Calculations on La2ScAlO6 (R-3, #148) (+0.8% (0001) biaxial strain) with BLYP yield a calculated smallest direct gap of 4.330 eV.
With PBE, we obtain for HfZr2N3 (P2/m, #10) (+0.75% (001) biaxial strain) a longest N bond length in the first coordination shell of 2.335 Å and an out-of-plane strain ε_⊥ for the (001) orientation of -0.625 %.
With PET-OMAD-S (machine-learned potential), we obtain for Pb3ZrTi2O9 (Cmm2, #35) (pressurized to 2.5 GPa) a lowest q = 0 optical phonon frequency ν_opt (minus sign if imaginary) of 27.77 cm^-1.
With PBE, we obtain for ordered Ge2.5Si0.5N4 (F-43m, #216) a calculated smallest direct gap of 1.912 eV.
With PET-OMAD-S (machine-learned potential), we obtain for ordered In0.25Ga0.5Al0.25Sb (Pmm2, #25) (-1.5% [100] uniaxial strain) a volume of 30 Å³ per atom.
Calculations on MgCuPCl (Pmm2, #25) (pressurized to 6 GPa) with PBE yield a near-Fermi-level density of states (DOS, window half-width ≈ 0.2 eV) of 0.211 states/eV per atom and an average Fermi velocity of 5.075 10⁵ m/s.
With TPSS, we obtain for Sn2SSe (R-3m) (-3% biaxial strain in the (10-10) plane) a volume of 25 Å³ per atom.
With PBEsol, we obtain for Ni3Sb (P63/mmc) (+0.5% biaxial strain in the (0001) plane) a lattice parameter a of 5.248 Å, a length of lattice vector c of 4.191 Å, a crystallographic density D_x of 9.895 g/cc, an average nearest-neighbour interatomic distance of 2.567 Å, a shortest bond length from Ni to its first coordination sphere of 2.552 Å and a longest Ni bond length in the first coordination shell of 2.696 Å.
With PET-OMAD-S (machine-learned potential), we obtain for Ni6BSi2 (P-62m, #189) (+1.6% (10-10) biaxial strain) a volume of 10 Å³ per atom. When unstrained Ni6BSi2 (P-62m) is measured, the volume is 10.38 Å³/atom (diffraction).
With PBE, we obtain for ordered PtNiGe0.5Si1.5 (Pm, #6) (-1% (100) biaxial strain) a longest Pt bond length in the first coordination shell of 2.935 Å and an out-of-plane strain ε_⊥ for the (100) orientation of 0.930 %.
With HSE06@PBE, we obtain for ordered In0.125Ga0.75Al0.125N (Pm, #6) a calculated smallest direct gap of 2.723 eV.
Calculations on Yb2Ti2O7 (Fd-3m) (+1.5% biaxial strain in the (001) plane) with PBEsol (remark: 4f levels left out) yield an E(ε) − E(0) of 5.971 meV per atom and a mean in-plane stress σ_∥ (positive = tensile) of 5.913 GPa.
With PW91, we obtain for WC-type niobium mononitride (remark: doubtful: it includes the strain energy of another functional's geometry) a total energy per atom referenced to the wurtzite (B4) structure of -374.2 meV per atom.
With PBEsol, we obtain for Sr2N (strontium subnitride) (R-3m, #166) (+1% [0001] uniaxial strain) a lattice parameter a of 3.796 Å, a length of lattice vector c of 20.87 Å, a crystallographic density D_x of 3.619 g/cc, an average nearest-neighbour interatomic distance of 2.583 Å, a shortest bond length from N to its first coordination sphere of 2.583 Å and a longest N bond length in the first coordination shell of 2.583 Å. As measured, unstrained Sr2N (R-3m) has a = 3.85 Å and a density of 3.547 g/cm³ (X-ray).
Calculations on PbGeO2 (P4mm, #99) with PBEsol yield a calculated band gap of 0.9 eV.
Calculations on Ca4PBiO (I4mm, #107) (+0.5% (100) biaxial strain) with PET-MAD-S 1.6 (machine-learned potential) yield a lowest q = 0 optical phonon frequency ν_opt (minus sign if imaginary) of 80.42 cm^-1.
With MACE-MPA-0+D3(BJ) (machine-learned potential), we obtain for ordered Hf0.5Zr0.5GeO4 (Cmm2, #35) a lowest q = 0 optical phonon frequency ν_opt (minus sign if imaginary) of 94.27 cm^-1.
Calculations on LuOBiS2 (P4/nmm, #129) with PBE+D3(BJ) yield a harmonic mean of the directional hole effective masses of 0.198 m_e, a Hill-averaged shear modulus G_H of 30.39 GPa, a VRH Young's modulus of 80.07 GPa, a C11 of 155.3 GPa, a C12 of 64.31 GPa and a C13 of 37.56 GPa.
Calculations on WTiV2Si4 (Pmm2, #25) (-0.75% (100) biaxial strain) with PBEsol yield a volume of 14 Å³ per atom.
With PBE, we obtain for orthorhombic tridymite (silicon dioxide) (C222_1, #20) (-1% [100] uniaxial strain) a longest Si bond length in the first coordination shell of 1.627 Å.
With Tersoff (force field), we obtain for 4H-Ge (P63/mmc) (started as P63/mmc) a C44 of 53.63 GPa, an isotropic Poisson ratio (VRH) of 0.195, a hardness (Vickers, empirical estimate) of 8.768 GPa, a longitudinal sound speed in the polycrystalline material of 5.361 km/s, a polycrystalline transverse sound velocity of 3.301 km/s and a θ_D from elastic constants of 383.4 K. In the lab, Ge (Fd-3m) shows a Poisson's ratio of 0.27 (298 K), a longitudinal speed of sound of 5.41 km/s and a transverse speed of sound of 3.18 km/s (298 K, quasi-isotropic). In the lab, Ge (diamond, Fd-3m) shows a Knoop hardness of 7.65 GPa (300 K) and a Debye temperature of 370 K (0 K).
Calculations on Hf2CoNi3Si4 (C222, #21) (-2.25% (100) biaxial strain) with WC yield a calculated band gap of 0.0 eV.
With r²SCAN+rVV10, we obtain for CsCl-type CoFe (+1% (001) biaxial strain) a near-Fermi-level density of states (DOS, window half-width ≈ 0.2 eV) of 0.327 states/eV per atom, an average Fermi velocity of 6.886 10⁵ m/s, a spin polarisation near the Fermi level of -18.99 % and a highest spin moment of any atom of 3.050 μB. Measurements on unstrained CoFe (CuZn type, Pm-3m) find an ordered moment of 3 μB (for Fe, ordered state).
Calculations on Ni2Cu2N (P4/mmm, #123) with SevenNet-0 (machine-learned potential) yield a B_0 of 215 GPa.